compound	space group	system	functional	remark	result	experiment
Rb5KAsBi	P3m1	-	PBEsol	-	E_f -0.3 eV per atom	-
V2TiHfSe8	C2/m	nanosheet, layer number N = 1	vdW-DF-cx	doubtful: it includes the strain energy of another functional's geometry	E_f -0.9 eV per atom	-
PdTa	P4/nmm	Pb-on-Ta substitution (PbTa), substituted fraction x = 1/16	MS-PBEl	doubtful: it includes the strain energy of another functional's geometry	ΔE_sub 1.2 eV	-
Rh4TiLa2Si3	C222	Zn-on-Si substitution (ZnSi) (4-fold site), substituted fraction x = 1/9	r2SCAN+SOC	-	density of electronic states g(E) within roughly 0.4 eV on either side of the Fermi level 0.665 states/eV per atom	-
MnCuRbTe2	Imm2	neutral Te on the Mn site (TeMn), 30-atom host supercell, chemical potentials taken from the elemental phases	SOGGA	doubtful: it includes the strain energy of another functional's geometry	defect formation energy 1.6 eV	-
In2PdY6	P-62m	neutral In interstitial (In_i), calculated in a cell of 27 atoms	PBEsol	-	density of electronic states g(E) within roughly 0.4 eV on either side of the Fermi level 1.046 states/eV per atom	-
Ga2Pd6Sc(100)	C2/m	7.6 Å thin film	PBEsol	-	density of electronic states g(E) within roughly 0.2 eV on either side of the Fermi level 0.522 states/eV per atom	-
post-perovskite magnesium metagermanate	Cmcm	Lu-on-Mg substitution (LuMg), substituted fraction x = 1/6	PBEsol	-	calculated largest eigenvalue gap in the neighborhood of the Fermi level 2.361 eV; calculated gap between the highest occupied and lowest unoccupied levels 0.000 eV	undoped MgGeO3 (Pbca): optical gap = 5.68 eV (polycrystal, 295 K, diffuse reflectance)